First-principles data

Cs2KMoBrF5 (I4mm) by HSE06 hybrid DFT → ρ 3.910 g/cm^3, nearest-neighbor distance averaged over all atoms 2.376 Å, lattice constant a 6.708 Å, lattice constant c 10.87 Å, mean Br NN distance 2.614 Å, mean F NN distance 2.059 Å
Al2AsO8Sb (Cmmm, #65) by DFT-LDA → cell volume per atom 9.4 Å3/atom
chalcopyrite GeSb2Zn by PET-OMAD-S (machine-learned potential) (remark: without LO-TO splitting) → highest Γ-point phonon frequency 221 cm⁻¹
C2Si3 (C2/m, #12) by DFT-LDA → D(E) averaged from about 0.2 eV below to about 0.2 eV above E_F 0.114 states/eV per atom
AuCu2In (P4/mmm) by DFT (PBEsol) → calculated band gap E_g 0.00 eV
In2Ga4AlP7 (Imm2), +2% uniaxial strain along [100], other dimensions held by r2SCAN meta-GGA → ΔE vs. the undeformed cell 4.064 meV per atom, σ (uniaxial, tension positive) 2.937 GPa
Cu2GaMn (P4/mmm, #123) by SevenNet-0 (machine-learned potential) (remark: not the ground state) → VRH shear modulus G 36.19 GPa, Hill Young's modulus E_H 97.02 GPa, C11 135.7 GPa, C12 90.62 GPa, C13 82.80 GPa, C33 130.0 GPa
NaLiCa2AsP (Pm), 2 + 2 superlattice by r2SCAN+D3(BJ) → cell volume per atom 24.6 Å3/atom
BiLiSr (P6_3/mmc, #194) by MACE-MPA-0+D3(BJ) (machine-learned potential) (remark: without LO-TO splitting) → highest Γ-point phonon frequency 347 cm⁻¹
AcBLi2SSe3 (Cm, #8) by r2SCAN meta-GGA → lattice constant a 7.738 Å, lattice parameter b 9.452 Å, lattice constant c 5.987 Å, ρ 5.110 g/cm^3, nearest-neighbor distance averaged over all atoms 2.274 Å, interaxial angle β in the conventional cell 129.4 degrees
TaCoRh (C2/m), -1% biaxial strain in the (001) plane by r2SCAN meta-GGA (remark: without LO-TO splitting) → highest Γ-point phonon frequency 256 cm⁻¹
WO3 (Pbcn), +0.5% uniaxial strain along [100] by r2SCAN meta-GGA (remark: without LO-TO splitting) → highest Γ-point phonon frequency 1079 cm⁻¹
half-Heusler PdSnZr, (111) in-plane biaxial strain of +2% by PET-MAD-S 1.6 (machine-learned potential) → lowest q = 0 optical phonon frequency ν_opt (minus sign if imaginary) 163.8 cm⁻¹
MgCdSe2 (P-4m2), -3.6% biaxial strain in the (001) plane by r2SCAN meta-GGA → ΔE vs. the undeformed cell 11.22 meV per atom, ⟨σ_∥⟩ (tension positive) -1.827 GPa
CdMgS5Zn3 (R3m, #160), (0001) in-plane biaxial strain of -1% by DFT (PBEsol) → cell volume per atom 20.6 Å3/atom
bismuth selenide bromide (P2_1/m, #11), applied [010]–[100] shear of +3.38% by B3LYP → calculated smallest direct gap 2.673 eV [lab value: BiSeBr (Pnma): smallest direct gap 1.54 eV (film, room-temperature photoluminescence peak)]